DFT results

DFT-PBEsol predicts that SrMgZnAl₂ (I4̄m2, no. 119) has a DOS near EF (about ±0.2 eV) of 0.455 states/eV per atom, a VRH shear modulus G of 27.62 GPa, a VRH-averaged elastic modulus E of 69.51 GPa, an elastic stiffness c11 of 75.31 GPa, an elastic stiffness c12 of 27.41 GPa and an elastic stiffness c13 of 37.24 GPa. rev-vdW-DF2 gives BaZn₂Sn (R3̄m, no. 166) a DOS near EF (about ±0.2 eV) of 0.672 states/eV per atom and a mean Fermi speed of 4.899 10⁵ m/s. mBEEF predicts that ScGe₂ (Cmcm, no. 63) has a DOS near EF (about ±0.2 eV) of 0.370 states/eV per atom. TM predicts that L10 CoPt (P4/mmm) (+2% uniaxial strain along [001], other dimensions held) has a DOS near EF (about ±0.2 eV) of 0.846 states/eV per atom, a mean Fermi speed of 4.392 10⁵ m/s, a spin polarization ratio near the Fermi energy of -55.34 %, a largest local spin magnetic moment μ_spin of 1.978 μB, a strain energy of 4.917 meV per atom and a uniaxial stress (+ tensile, − compressive) of 6.236 GPa. Measurements on CoPt (P4/mmm) find an ordered moment of 1.7 μB (for Co, on a powder). LDA (VWN) predicts that Ti₃TaN (Pm3̄m, no. 221) (cell parameters taken from Hf₃TaN) has a DOS near EF (about ±0.2 eV) of 0.740 states/eV per atom. DFT-HSE06 predicts that L12 VNi3 (Pm-3m) has a DOS near EF (about ±0.2 eV) of 0.590 states/eV per atom, a spin polarization ratio near the Fermi energy of 89.88 % and a largest local spin magnetic moment μ_spin of 1.494 μB. DFT-PBEsol gives Y₂PdAuAl₄ (Amm2, no. 38) a DOS near EF (about ±0.2 eV) of 0.260 states/eV per atom, a VRH shear modulus G of 62.70 GPa, a VRH-averaged elastic modulus E of 156.6 GPa, a VRH Poisson's ratio of 0.249, a polycrystalline longitudinal sound velocity of 5.361 km s⁻¹ and a polycrystalline transverse sound velocity of 3.100 km s⁻¹. rVV10 gives TiPtS₃Se (P3m1, no. 156) (-0.8% biaxial strain parallel to (0001)) a DOS near EF (about ±0.2 eV) of 0.258 states/eV per atom, a strain energy of 1.256 meV per atom and an average in-plane normal stress (+ tensile, − compressive) of -1.244 GPa. rVV10 predicts that 1T-TiSe₂ (P3̄m1, no. 164) (+2.4% uniaxial deformation along [11̄00], cell otherwise fixed) has a DOS near EF (about ±0.2 eV) of 0.338 states/eV per atom, a mean Fermi speed of 2.999 10⁵ m/s, a strain energy of 4.324 meV per atom and a uniaxial stress (+ tensile, − compressive) of 2.512 GPa. r2SCAN+SOC predicts that HfTiVN3 (P3m1) has a DOS near EF (about ±0.2 eV) of 0.495 states/eV per atom. DFT-PBEsol gives VHf2NbC4 (Pmmm) a DOS near EF (about ±0.2 eV) of 0.386 states/eV per atom, a VRH shear modulus G of 202.7 GPa, a VRH-averaged elastic modulus E of 488.1 GPa, a VRH Poisson's ratio of 0.204, a polycrystalline longitudinal sound velocity of 7.282 km s⁻¹ and a polycrystalline transverse sound velocity of 4.440 km s⁻¹. DFT-PBEsol predicts that NiSi₂ (Fm3̄m, no. 225) ((001) in-plane biaxial strain of +2%, no out-of-plane cell relaxation) has a DOS near EF (about ±0.2 eV) of 0.307 states/eV per atom, a mean Fermi speed of 6.793 10⁵ m/s, a directionally averaged bare plasma frequency of 5.605 eV, a free-carrier plasma energy in the ab plane of 5.654 eV, an intraband plasma energy for polarisation parallel to the c axis of 5.504 eV and a (ρλ)_avg over directions of 12.59 10⁻¹⁶ Ω m². Experimentally, unstrained NiSi2 (Fm-3m) has a plasma energy of 4.6 eV (Drude fit to optical constants). Experimentally, unstrained NiSi2 (Fm-3m) has a plasma energy of 4.6 eV. optB86b-vdW gives Ta₂Cu (I4/mcm, no. 140) a DOS near EF (about ±0.2 eV) of 0.734 states/eV per atom. rev-vdW-DF2 predicts that Sn₂S₃Te (Pm, no. 6) has a DOS near EF (about ±0.2 eV) of 0.222 states/eV per atom. DFT-r2SCAN predicts that Ta2SiC (Immm) has a DOS near EF (about ±0.2 eV) of 0.249 states/eV per atom and a mean Fermi speed of 5.689 10⁵ m/s. HISS predicts that Ti₂PtIn (P4/mmm, no. 123) has a DOS near EF (about ±0.2 eV) of 0.842 states/eV per atom and a mean Fermi speed of 3.865 10⁵ m/s.